Computed values

crystal & space group & case & observed & method & remark & result \\
\hline
KPrH$_2$ & P$\bar{3}$m1, trigonal & under 1.5 GPa & - & rev-vdW-DF2+U & - & cell volume per atom 18 A^3/atom \\
CoNiSi$_4$ & R$\bar{3}$m, rhombohedral & (10$\bar{1}$0) plane strained biaxially by +1% & - & CHGNet 0.3.0 (machine-learned potential) & - & cell volume per atom 13 A^3/atom \\
LiZn3B & P6/mmm & at 6 GPa & - & DFT (PBE) & - & N(E) within ~0.2 eV of E$_F$ 0.238 states/eV per atom \\
HfNbO4 & #59 & - & - & DFT-LDA & doubtful: it includes the strain energy of another functional's geometry & E$_f$ -3.3 eV per atom \\
cubic diamond (carbon) & - & -1% strain applied along the [110] axis & unstrained C (diamond, Fd-3m): smallest direct gap 7.3 eV (298 K) & DFT-LDA & - & calculated smallest valence-to-conduction band gap at the same k-point 5.372 eV \\
SrCu$_2$Sb$_2$ & P4/nmm, tetragonal & (001) plane strained biaxially by -1% & unstrained SrCu2Sb2 (CaBe2Ge2-type tetragonal, P4/nmm): a = 4.516, c = 10.901 Å (300 K, powder XRD) & DFT (r2SCAN) & - & cell length a 4.518 angstrom; c 10.90 angstrom; D$_{calc}$ 6.843 g/cm^3; average nearest-neighbour interatomic distance 2.780 angstrom; minimum distance from Sr to its nearest neighbors 3.404 angstrom; longest center-to-vertex distance in the Sr coordination polyhedron 4.004 angstrom \\
In2Sb2Se3Te3 & Imm2 & -2% uniaxial strain along [001] & - & PET-MAD-S 1.6 (machine-learned potential) & - & cell volume per atom 28 A^3/atom \\
HfReSe4 & P2/m & at 4 GPa & - & PBE+D3(BJ) & - & N(E) within ~0.2 eV of E$_F$ 0.476 states/eV per atom \\
ordered Sn$_{0.2}$Ge$_{0.1}$Si$_{0.7}$ & R3m, rhombohedral & (0001) plane strained biaxially by -1.5% & - & DFT (PBEsol) & - & N(E) within ~0.2 eV of E$_F$ 0.112 states/eV per atom; energy difference ΔE with respect to the unstrained lattice 5.548 meV atom⁻¹; avg. in-plane stress (+ = tension) -2.520 GPa \\
defect chalcopyrite manganese thiogallate & - & nonmagnetic calculation & - & DFT (PBEsol) & - & ΔE vs. FM start 1561 meV per Mn atom \\
MgHf & R-3m & - & - & DFT (r2SCAN) & without LO-TO splitting & maximum zone-center phonon frequency (no LO-TO splitting) 237 cm^-1 \\
w-boron nitride & - & - & BN (hexagonal, P63/mmc): band gap 6.4 eV (approximate) & hybrid DFT (HSE06) & - & calculated band gap 6.5 eV \\
KLaHfZrO$_6$ & F$\bar{4}$3m, cubic & - & - & DFT (PBEsol) & - & D$_{calc}$ 6.533 g/cm^3; average nearest-neighbour interatomic distance 2.216 angstrom; cell length a 8.207 angstrom; average of the 6 shortest interatomic distances from the Zr site 2.061 angstrom \\
CaMgPt$_6$O$_8$ & Pm$\bar{3}$, cubic & - & - & DFT (PBE) & - & cell volume per atom 12 A^3/atom \\
Al$_3$NPAs & Imm2, orthorhombic & - & - & DFT (PBEsol) & doubtful: the result may have an error that comes from the set-up or the analysis & mean first-shell distance at the Al site 2.216 angstrom \\
sodium thioantimonate (Na$_3$SbS$_4$) & P$\bar{4}$2$_1$c, tetragonal & under 3 GPa & - & DFT-LDA & - & cell volume per atom 20 A^3/atom \\
LiAlNb2O6 & Pmm2 & at 8 GPa & - & DFT (r2SCAN) & - & N(E) within ~0.2 eV of E$_F$ 0.315 states/eV per atom \\
BaCoSO & Cmcm & +2% biaxial strain in the (100) plane & - & PET-OMat-S (machine-learned potential) & - & cell volume per atom 21 A^3/atom \\
Y2Sc3N5 & C2/m & +2% biaxial strain in the (100) plane & - & DFT (PBEsol) & - & cell volume per atom 13 A^3/atom \\
chalcopyrite copper indium sulfide & - & - & volume 21.22 Å³/atom (diffraction) & DFT (PBE) & - & cell volume per atom 22 A^3/atom \\
Zr$_3$Ta$_3$Al$_2$C$_4$ & P3m1, trigonal & - & - & MACE-MPA-0 (machine-learned potential) & - & E$_f$ -0.7 eV per atom \\
ordered MoSe$_{0.5}$Te$_{1.5}$ & P3m1, trigonal & -1% strain applied along the [0001] axis & - & LDA (VWN) & - & calculated smallest valence-to-conduction band gap at the same k-point 0.835 eV \\
ordered CdSe$_{0.5}$Te$_{0.5}$ & R3m, rhombohedral & (0001) plane strained biaxially by +2% & - & DFT (PBE) & - & (0001) out-of-plane strain -1.538 % \\
ordered Ga$_{0.5}$In$_{0.5}$Sb & P3m1, trigonal & - & - & DFT (PBE) & doubtful & N(E) within ~0.2 eV of E$_F$ 0.022 states/eV per atom \\